First-principles data

As measured, CdS (P63mc) has a thermal conductivity of 20 W/(m K) (283 K, handbook value). zincblende CdS in F-43m was studied in DFT (r2SCAN), where its Tr(κL)/3 at 300 K equals 15.83 W/(m K) and its orientation-averaged phonon thermal conductivity at 300 K for isotopically pure material equals 16.72 W/(m K).
ordered Ge0.4375Sn0.5625 in P3m1 was studied in DFT (PBEsol) (remark: doubtful; metallic, and in good metals electrons carry most of the heat; the lattice part leaves out scattering by electrons, so may be too high), where its Tr(κL)/3 at 300 K equals 10.84 W/(m K), its basal-plane (⊥ c) lattice thermal conductivity at T = 300 K equals 12.09 W/(m K) and its orientation-averaged phonon thermal conductivity at 300 K for isotopically pure material equals 11.39 W/(m K).
ordered Al0.75Ga0.25N in P-43m was studied in DFT (r2SCAN), where its Tr(κL)/3 at 300 K equals 127.8 W/(m K) and its orientation-averaged phonon thermal conductivity at 300 K for isotopically pure material equals 134.2 W/(m K).
ordered Mg0.75Cd0.25Te in P-43m (at a pressure of 4 GPa) was studied in PET-OMat-S (machine-learned potential), where its Tr(κL)/3 at 300 K equals 2.323 W/(m K) and its orientation-averaged phonon thermal conductivity at 300 K for isotopically pure material equals 2.347 W/(m K).